Q: What does rev-vdW-DF2 give for TiWS$_3$Se (space group P3m1, trigonal)?
A: The formation energy is -1.04 eV/atom.

Q: What does PBEsol give for HfW (space group Cmmm, orthorhombic)?
A: The density of states within about 0.2 eV of the Fermi level is 1.149 states/eV per atom and the mean Fermi velocity is 5.207 10⁵ m/s.

Q: What does PBEsol give for α-LiAlO$_2$ ((0001)-plane biaxial strain: -1.2%) (remark: without LO-TO splitting)?
A: The highest zone-center phonon is 730 cm-1.

Task: estimate the PBE result for V2CrCo3Ga2 (space group Pn-3m).
Answer: magnetic moment 0.13 μB/atom

Task: estimate the PBE result for ScCu$_2$InO$_4$ (space group P$\bar{3}$m1, trigonal).
Answer: electron effective mass 0.47 m_e

Task: estimate the PBE result for Nd$_2$O$_2$S (space group P$\bar{3}$m1, trigonal).
Answer: magnetic moment 1.20 μB/atom

Q: What does PET-OMat-S (machine-learned potential) give for a sheet of SnGeSb4Se4Te4?
A: The formation energy is -0.18 eV/atom.

Task: estimate the PBEsol result for ordered Sn$_{0.75}$Ge$_{0.25}$ (space group C2/m, monoclinic) (uniaxial strain ∥ [100]: -0.75%).
Answer: density of states within about 0.2 eV of the Fermi level 0.445 states/eV per atom, energy relative to the unstrained cell 0.352 meV/atom and uniaxial stress, positive in tension -0.541 GPa

Task: estimate the WC result for rocksalt NbN.
Answer: density of states within about 0.2 eV of the Fermi level 0.479 states/eV per atom

Q: What does rev-vdW-DF2 give for GaB$_3$N$_3$P (space group Pmm2, orthorhombic) (remark: doubtful)?
A: The electron effective mass is 0.63 m_e.

Task: estimate the RPBE result for Ba$_2$PbO$_4$ (space group Pbam, orthorhombic).
Answer: volume 19.5 Å³/atom
When Ba2PbO4 (I4/mmm) is measured, the volume is 17.44 Å³/atom (diffraction).

Q: What does r2SCAN+rVV10 give for ordered Sn$_{0.5}$Si$_{0.5}$S$_2$ (space group P$\bar{4}$m2, tetragonal)?
A: The electron effective mass is 0.34 m_e.

Q: What does LDA give for GaYSb$_2$ (space group P3m1, trigonal)?
A: The calculated band gap is 0.35 eV.

Q: What does PBEsol give for Sb$_3$InO$_4$Se$_2$ (space group Amm2, orthorhombic) (pressurized to 16 GPa)?
A: The density of states within about 0.2 eV of the Fermi level is 0.069 states/eV per atom.

Q: What does PBE0@PBE give for SnO2 (space group P63mc) (+1.5% biaxial strain in the (0001) plane)?
A: The calculated band gap is 3.45 eV.
As measured, unstrained SnO2 (P42/mnm) has a band gap of 3.6 eV (bulk).

Q: What does r2SCAN+rVV10 give for Fe$_2$GaP (space group P2$_1$, monoclinic)?
A: The magnetic moment is 0.67 μB/atom.